formula & space group & system & method & remark & result & experimental value \\
\hline
SnCdO$_2$ & No. 8 & ordered, space group Cm, 100% unlike pairs & PBE & - & lattice constant a 14.91 Å; lattice constant b 5.627 Å; lattice constant c 5.590 Å; density 5.675 g/cm³; mean distance to the nearest neighbour 2.156 Å; β of the conventional cell 99.94 ° & - \\
FeSe & No. 67 & ε$_{biax}$ = +1.2% in the (001) plane & rev-vdW-DF2 & - & lattice constant a 5.147 Å; lattice constant b 5.242 Å; lattice constant c 5.504 Å; density 6.031 g/cm³; mean distance to the nearest neighbour 2.333 Å; shortest distance from Se to its first shell of neighbours 2.333 Å & FeSe (Cmme): a = 5.309, b = 5.331, c = 5.487 Å (50 K, neutron powder diffraction, on the paper's own axes); unstrained FeSe (P4/nmm): density = 6.7 g/cm³ (300 K) \\
CuF2 & - & sheet & r²SCAN & - & lattice constant a 3.362 Å; lattice constant b 5.214 Å; mean distance to the nearest neighbour 1.912 Å; height between the outermost atoms 1.880 Å; shortest distance from F to its first shell of neighbours 1.912 Å; longest distance from F to its first shell of neighbours 1.919 Å & - \\
CuO & P42/mmc & +2% uniaxial strain along [110] & PBE & - & lattice constant a 2.954 Å; lattice constant c 5.145 Å; density 5.889 g/cm³; mean distance to the nearest neighbour 1.959 Å; shortest distance from O to its first shell of neighbours 1.959 Å; longest distance from O to its first shell of neighbours 1.959 Å & unstrained CuO (monoclinic, C2/c): density = 6.4 g/cm³ (298 K) \\
Zr$_2$Co$_2$PSb & No. 160 & under 4.5 GPa pressure & PBE & - & lattice constant a 4.130 Å; lattice constant c 20.36 Å; density 7.502 g/cm³; mean distance to the nearest neighbour 2.443 Å; shortest distance from Sb to its first shell of neighbours 2.568 Å; longest distance from Sb to its first shell of neighbours 2.602 Å & - \\
Sc$_2$InAl$_3$N$_6$ & No. 38 & - & PBE & - & lattice constant a 4.392 Å; lattice constant b 4.397 Å; lattice constant c 12.92 Å; density 4.923 g/cm³; mean distance to the nearest neighbour 2.063 Å; shortest distance from Al to its first shell of neighbours 1.993 Å & - \\
ScLaBiFeO$_6$ & No. 146 & uniaxial [0001] strain of -0.75% & r²SCAN & not the ground state & lattice constant a 5.690 Å; lattice constant c 13.77 Å; density 7.027 g/cm³; mean distance to the nearest neighbour 2.085 Å; shortest distance from Sc to its first shell of neighbours 2.079 Å; longest distance from Sc to its first shell of neighbours 2.111 Å & - \\
ordered Sc$_{0.6}$In$_{0.4}$N & No. 139 & - & PBE & - & lattice constant a 3.244 Å; lattice constant c 23.03 Å; density 5.953 g/cm³; mean distance to the nearest neighbour 2.249 Å; shortest distance from N to its first shell of neighbours 2.200 Å; longest distance from N to its first shell of neighbours 2.387 Å & - \\